{"formula": "Sn7SiO16", "sg": "Immm", "xc": "HSE06 hybrid DFT", "calculated band-gap energy [eV]": 3.0}
{"formula": "monoclinic Hf7CrZn16O32", "sg": "#12", "xc": "r2SCANh", "calculated band-gap energy [eV]": 1.9}
{"formula": "triclinic La2B4O9", "sg": "#2", "xc": "an optimally tuned hybrid with spin-orbit coupling", "calculated band-gap energy [eV]": 8.1}
{"formula": "Ca3Al2O6", "sg": "I4/mmm", "xc": "HSE06 hybrid DFT", "calculated band-gap energy [eV]": 4.2}
{"formula": "hexagonal Al5Co2", "sg": "#194", "xc": "r2SCAN meta-GGA", "calculated band-gap energy [eV]": 0.0}
{"formula": "tetragonal TaSrO2N", "sg": "#123", "xc": "HSE06 hybrid DFT", "calculated band-gap energy [eV]": 1.6, "measured": "TaSrO2N (tetragonal perovskite, I4/mcm): band gap = 2.1 eV (powder, diffuse reflectance)"}
{"formula": "monoclinic Cr2MnO8", "sg": "#12", "xc": "HSE06 hybrid DFT", "calculated band-gap energy [eV]": 2.6}
{"formula": "tetragonal ZrHfO4", "sg": "#115", "xc": "evGW0", "calculated band-gap energy [eV]": 6.6}
{"formula": "tetragonal Rh3YSb", "sg": "#107", "xc": "r2SCAN meta-GGA", "calculated band-gap energy [eV]": 0.0}
{"formula": "monoclinic Sc5O7", "sg": "#12", "xc": "r2SCAN meta-GGA", "calculated band-gap energy [eV]": 0.0}
{"formula": "monoclinic W2ErCsO8", "sg": "#15", "xc": "r2SCAN meta-GGA", "remark": "4f levels left out", "calculated band-gap energy [eV]": 3.9}
{"formula": "rhombohedral InY3O6", "sg": "#148", "xc": "HSE06 hybrid DFT", "calculated band-gap energy [eV]": 5.2, "measured": "Y1.5In0.5O3 (alloy, Ia-3): band gap = 4.7 eV (film, UV-vis transmission)"}
{"formula": "ilmenite KSbO3", "xc": "HSE06 hybrid DFT", "calculated band-gap energy [eV]": 4.7}
{"formula": "orthorhombic RhYO3", "sg": "#62", "xc": "HSE06 hybrid DFT", "calculated band-gap energy [eV]": 2.7}
{"formula": "orthorhombic W3Ta4Ti", "sg": "#47", "xc": "r2SCAN meta-GGA", "calculated band-gap energy [eV]": 0.0}
{"formula": "tetragonal BaS2", "sg": "#140", "xc": "r2SCAN+rVV10", "calculated band-gap energy [eV]": 1.7, "measured": "BaS2 (C2/c): optical gap = 2.7 eV (give or take 0.1, taken as an indirect gap, at room temperature, from a Tauc plot of transmittance, on a polycrystalline film)"}